DFT results

| crystal | symmetry | method | volume [Å³ per atom] | observed |
|---|---|---|---|---|
| AuTe2I | Pmma, No. 51 | r2SCAN+rVV10 | 31.0 | volume = 30.24 Å³/atom (diffraction) |
| FeTaO4 | P2/c | r2SCAN+U | 10.9 | - |
| PrSF | P4/nmm, No. 129 | DFT-r2SCAN | 18.5 | volume = 18.13 Å³/atom (diffraction) |
| Sb4Te3 | R-3m, No. 166 | r2SCAN+rVV10 | 32.2 | - |
| Cu2(PO4)F | C2/c, No. 15 | DFT-r2SCAN | 10.8 | volume = 10.70 Å³/atom (diffraction) |
| Nb12WO33 | C2 | DFT-r2SCAN | 13.9 | - |
| yttrium aluminum oxide YAlO3 | R-3c, No. 167 | DFT-r2SCAN | 10.1 | YAlO3 (P63/mmc): volume = 12.34 Å³/atom (diffraction) |
| lanthanum antimonide La2Sb | I4/mmm, No. 139 | r2SCAN+rVV10 | 32.5 | volume = 32.32 Å³/atom (diffraction) |
| TeSO4 | Ima2, No. 46 | DFT-r2SCAN | 15.1 | - |
| calcium hafnium oxide Ca4Hf4O11 | Pm, No. 6 | DFT-r2SCAN | 13.4 | - |
| lanthanum palladium oxide LaPd2O4 | I41/a, No. 88 | DFT-r2SCAN | 13.0 | - |
| lanthanum tungsten nitride La3WN5 | I4/mcm, No. 140 | DFT-r2SCAN | 15.8 | - |
| Sr4BiAsO | I4mm | r2SCAN+rVV10 | 29.5 | - |
| Ag4TeO5 | C2/c, No. 15 | DFT-r2SCAN | 13.7 | - |
| InSiTe | R-3m | r2SCAN+rVV10 | 29.8 | - |
| Rb2LaNb2O7Cl | P4/mmm, No. 123 | DFT-r2SCAN | 17.5 | volume = 17.33 Å³/atom (diffraction) |
| barium copper gallium sulfide Ba2CuGaS4 | P21/m, No. 11 | DFT-r2SCAN | 24.4 | - |
| Sr4FePtO8 | Cmmm | r2SCAN+U | 13.7 | - |
| Ag6CrSiO8 | I41/amd, No. 141 | DFT-r2SCAN | 13.8 | - |
| K3Ta3O6(BO3)2 | P-62m, No. 189 | DFT-r2SCAN | 13.1 | volume = 13.02 Å³/atom (diffraction) |
| GdCrTeO6 | P-31c, No. 163 | r2SCAN+U | 12.6 | - |
| LaY3O6 | C2 | DFT-r2SCAN | 15.8 | - |
| AgFe(SeO4)2 | C2/m, No. 12 | r2SCAN+U | 13.7 | - |
| Zn2TeO5 | C2/c, No. 15 | DFT-r2SCAN | 11.2 | - |
| KGeON | Pca21 | DFT-r2SCAN | 15.2 | - |
| PbS2 | Pa-3 | r2SCAN+rVV10 | 27.2 | - |
| calcium aluminum nitride Ca6AlN5 | P63/mcm, No. 193 | DFT-r2SCAN | 17.3 | - |
| silver tin fluoride Ag3SnF7 | Cm, No. 8 | DFT-r2SCAN | 14.3 | - |
| pyrochlore Er2V2O7 | - | r2SCAN+U | 11.1 | - |
| rubidium neodymium telluride RbNdTe4 | P4/nbm, No. 125 | r2SCAN+rVV10 | 36.3 | volume = 36.10 Å³/atom (diffraction) |
| hexagonal BaBr2 | - | r2SCAN+rVV10 | 33.4 | BaBr2 (Pnma): volume = 33.90 Å³/atom (diffraction) |
| Ca4As2S | I-42d | DFT-r2SCAN | 24.6 | - |